Calculated properties

Crystal & Symmetry & Case & Functional & Volume [Å³ per atom] & observed \\
\hline
Ge4Sn2SiC & No. 6 & - & PBEsol & 21.7 & - \\
cristobalite-type BAsO4 & I-4 & -1.2% biaxial strain in the (110) plane & PET-MAD-S 1.6 (machine-learned potential) & 11.3 & unstrained BAsO4 (I-4): volume = 11.26 Å³/atom (diffraction) \\
Mg3ZnSi2O8 & P-3m1 & - & rev-vdW-DF2 & 10.6 & - \\
InGaBP3 & P63mc & - & PET-MAD-S 1.6 (machine-learned potential) & 18.9 & - \\
K2CdF6 & Fm-3m & - & WC & 16.3 & - \\
GaIn2Cd3P3Se3 & No. 8 & - & r²SCAN & 26.0 & - \\
Na2LiRhCl6 & R3 & -0.8% uniaxial strain along [0001] & MACE-MPA-0 (machine-learned potential) & 24.7 & - \\
ordered Ca2Ta0.5Nb0.5P3 & No. 5 & - & r²SCAN & 25.9 & - \\
ordered Hf0.5Zr0.5SSe & No. 1 & - & rVV10 & 24.4 & - \\
Ni3Ta & No. 221 & - & EAM (force field) & 11.9 & Ni3Ta (Pmmn): volume = 12.34 Å³/atom (diffraction) \\
AgRhSe2 & R3m & - & HSE06 & 20.7 & - \\
Rb2KTlCl4 & P2/m & - & LDA & 30.5 & - \\